Computed values

In the lab, MgGeO3 (Pbca) at ambient pressure shows an optical gap of 5.68 eV (polycrystal, 295 K, diffuse reflectance). We ran GW (G0W0@LDA) on MgGeO<sub>3</sub> (space group P4mm, #99) (at 0.5 GPa) and found that its theoretical smallest direct gap is 4.577 eV.
When Ruddlesden-Popper Ba<sub>2</sub>SnO<sub>4</sub> (space group I4/mmm, #139) is calculated with WC, the theoretical smallest direct gap is 3.021 eV.
We ran DFT-r2SCAN on an atomically thin sheet of tungsten selenide (WSe<sub>2</sub>) and found that its theoretical smallest direct gap is 1.654 eV.
Experiment gives unstrained Ca3SiO (Imma) a band gap of 0.87 eV (powder, diffuse reflectance). When Ca<sub>3</sub>SiO (space group Imma, #74) (+2% (001) biaxial strain, out-of-plane dimension fixed) is calculated with DFT-PBEsol (remark: doubtful: the gap is so narrow that the bands may be crossed or inverted), the theoretical smallest direct gap is 0.114 eV.
We ran rVV10 on tin magnesium oxide (Sn<sub>3</sub>MgO<sub>4</sub>) (space group P4mm, #99) and found that its theoretical smallest direct gap is 1.811 eV.
When magnesium tungsten oxide (Mg<sub>3</sub>WO<sub>6</sub>) (space group R-3, #148) is calculated with HSE03, the theoretical smallest direct gap is 4.397 eV.
As measured, CuI (F-43m) has a band gap of 2.9 eV (298 K, direct). We ran HSE06+D3(BJ) on wurtzite CuI and found that its theoretical smallest direct gap is 2.629 eV.
When cesium lead chloride (CsPbCl<sub>3</sub>) (space group R3m, #160) is calculated with DFT (LDA), the theoretical smallest direct gap is 1.764 eV.
When WMoS<sub>3</sub>Te (space group P3m1, #156) is calculated with GW (G0W0@PBE), the theoretical smallest direct gap is 1.647 eV.
As measured, GaP0.5As0.5 (alloy, F-43m) has a smallest direct gap of 2.04 eV (polycrystal, 1e+17 carriers per cm³, 300 K, electroreflectance). We ran r²SCAN0 on CuPt-ordered Ga2PAs (space group R3m) (on the lattice of Al2PAs) and found that its theoretical smallest direct gap is 2.694 eV.
When a two-dimensional structure of VReS4 is calculated with DFT-r2SCAN, the theoretical smallest direct gap is 1.414 eV.
When Ga2SeS (space group P-6m2) is calculated with DFT (LDA), the theoretical smallest direct gap is 0.830 eV.
When BeTe (F-43m) is measured, the smallest direct gap is 4.2 eV. We ran HSE06@PBE on wurtzite BeTe and found that its theoretical smallest direct gap is 3.559 eV.
When hafnium tin sulfide (HfSnS<sub>4</sub>) (space group P-3m1, #164) (-0.5% [11-20] uniaxial strain) is calculated with HSE06@PBE, the theoretical smallest direct gap is 2.510 eV.
We ran DFT-r2SCAN on W3MoS7Se (space group P3m1) (-1% uniaxial strain along [1-100]) and found that its theoretical smallest direct gap is 1.700 eV.
When Ga<sub>2</sub>AlB<sub>2</sub>N<sub>5</sub> (space group Imm2, #44) ((001) in-plane biaxial strain of -2.4%) is calculated with HSE06@PBE, the theoretical smallest direct gap is 4.345 eV.
We ran PBE0 on tantalum niobium nitride (TaNb<sub>2</sub>N<sub>3</sub>) (space group R32, #155) (remark: doubtful: the k-points may have missed a band edge, or a crossing of bands) and found that its theoretical smallest direct gap is 0.644 eV.
When 3C-GeC is calculated with GFN1-xTB (tight binding), the theoretical smallest direct gap is 3.019 eV.
When Ca<sub>3</sub>PCl<sub>3</sub> perovskite is calculated with HSE06@PBE, the theoretical smallest direct gap is 2.857 eV.
When Ba2ZrTiO6 (space group Fm-3m) (+1.5% biaxial strain in the (001) plane) is calculated with GW (G0W0@PBE), the theoretical smallest direct gap is 3.653 eV.
Measurements on unstrained AgI (P63mc) find a band gap of 2.8 eV. We ran DFT-PBEsol on AgI (space group Fm-3m) (+0.8% biaxial strain in the (001) plane) and found that its theoretical smallest direct gap is 2.421 eV.
When TeSe<sub>11</sub> (space group C2, #5) ((001) in-plane biaxial strain of +1.2%) is calculated with HSE06@PBE, the theoretical smallest direct gap is 1.051 eV.
We ran DFT-HSE06 on K2AgSb (space group Cmcm) and found that its theoretical smallest direct gap is 2.001 eV.
We ran DFT (LDA) on CaI2 (space group Pnnm) and found that its theoretical smallest direct gap is 3.054 eV.